GGA-PBEsol gives ZrRu2Si [Fm-3m] a computed E_g^dir of 0.347 eV.
In the lab, MgSe (zinc blende, F-43m) shows a band gap of 4.05 eV (300 K). HSE predicts that magnesium selenide [P3m1] has a computed E_g^dir of 3.630 eV.
HSE gives MgPb₂I₆ [C2/m] a computed E_g^dir of 3.360 eV.
PBEsol0 predicts that ordered Ga₀.₅Al₀.₅As₀.₅Sb₀.₅ [R3m] (+1.5% shear strain between [11-20] and [0001]) has a computed E_g^dir of 1.108 eV, a strain energy of 0.620 meV/atom and a τ of 0.524 GPa.
Measurements on LaNbO4 (C2/c) find an optical gap of 4.35 eV (from a fit that allows for excitons, at an unstated temperature, by diffuse reflectance, on a powder). DD-RSH-CAM gives lanthanum orthoniobate [I4₁/amd] a computed E_g^dir of 7.542 eV.
r2SCAN+rVV10 gives Zn₆Se₅Te [P3m1] a computed E_g^dir of 0.993 eV.
M11 predicts that In₂STe₂ [Imm2] has a computed E_g^dir of 5.982 eV.
HSE gives RbTlSe [R3m] a computed E_g^dir of 2.257 eV, a hole conductivity effective mass (directional harmonic mean) of 0.914 m₀, a G_H of 6.14 GPa, a VRH-averaged elastic modulus E of 15.96 GPa, an elastic stiffness coefficient c11 of 19.80 GPa and an elastic stiffness coefficient c12 of 7.75 GPa.